{"compound": "cubic Zn₂Se₃O", "space_group": "Pn3̄m", "method": "PBEsol", "cell volume per atom [Å³/atom]": 17.8}
{"compound": "trigonal Ta₁₀Ge₇", "space_group": "P3̄1m", "method": "PBEsol", "cell volume per atom [Å³/atom]": 16.3}
{"compound": "orthorhombic Fr₄HfTe₄", "space_group": "Fmm2", "method": "HSE06", "cell volume per atom [Å³/atom]": 54.2}
{"compound": "monoclinic In₃Ga₄P₂As₅", "space_group": "Cm", "method": "LDA", "cell volume per atom [Å³/atom]": 23.7}
{"compound": "scheelite-type calcium molybdenum oxide", "space_group": "I4₁/a", "method": "r²SCAN", "cell volume per atom [Å³/atom]": 13.0, "observed": "volume 12.98 Å³/atom (diffraction)"}
{"compound": "tetragonal NiCu₂Al", "space_group": "I4̄m2", "method": "r²SCAN", "cell volume per atom [Å³/atom]": 11.6}
{"compound": "triclinic Lu₃Sc₃Se₄S₄", "space_group": "P1̄", "method": "MACE-MPA-0 (machine-learned potential)", "cell volume per atom [Å³/atom]": 22.8}
{"compound": "tetragonal TaNi₂Al₂Ge", "space_group": "I4/mmm", "method": "r²SCAN", "cell volume per atom [Å³/atom]": 13.3}